{"compound": "Al2CuCo", "space_group": "No. 123", "method": "LDA", "net magnetization [Bohr magnetons per atom]": 0.00}
{"compound": "RuFe", "space_group": "No. 221", "method": "GGA-PBE", "net magnetization [Bohr magnetons per atom]": 0.00}
{"compound": "Ni3Pt", "space_group": "R-3m", "method": "GGA-PBEsol", "net magnetization [Bohr magnetons per atom]": 0.57, "experiment": "Ni0.75Pt0.25 (alloy): saturation moment per atom 0.44 μB"}
{"compound": "PtCo2Fe3", "space_group": "No. 164", "system": "+3.38% shear strain between [11-20] and [0001]", "method": "GGA-PBEsol", "net magnetization [Bohr magnetons per atom]": 2.03}
{"compound": "Co2AgF6", "space_group": "P42/mnm", "method": "r²SCAN", "net magnetization [Bohr magnetons per atom]": 0.78}
{"compound": "NiSb2O4", "space_group": "P42/mbc", "method": "LDA", "remark": "not the ground state", "net magnetization [Bohr magnetons per atom]": 0.29}
{"compound": "NiRuSi", "space_group": "No. 216", "system": "on the lattice of CoNiSi", "method": "GGA-PBE", "net magnetization [Bohr magnetons per atom]": 0.00}
{"compound": "CoCs2S2", "space_group": "No. 72", "method": "HSE", "net magnetization [Bohr magnetons per atom]": 0.60}
{"compound": "Al10Ga2Mn3", "space_group": "No. 8", "method": "GGA-PBE", "net magnetization [Bohr magnetons per atom]": 0.04}
{"compound": "cubic perovskite SrCoO3", "space_group": "Pm-3m", "method": "GGA-PBE", "net magnetization [Bohr magnetons per atom]": 0.52, "experiment": "net moment 0.5 μB/atom (on a bulk sample)"}
{"compound": "iron(II) fluoride", "space_group": "No. 136", "system": "on the lattice of CoF2", "method": "HSE", "net magnetization [Bohr magnetons per atom]": 1.33, "experiment": "FeF2 (amorphous): saturation moment per atom 1.3 μB (film, approximate; saturated at high field, below 21 K, magnetization)"}
{"compound": "Ni2Fe3Mn3", "space_group": "No. 99", "method": "GGA-PBEsol", "remark": "doubtful", "net magnetization [Bohr magnetons per atom]": 0.66}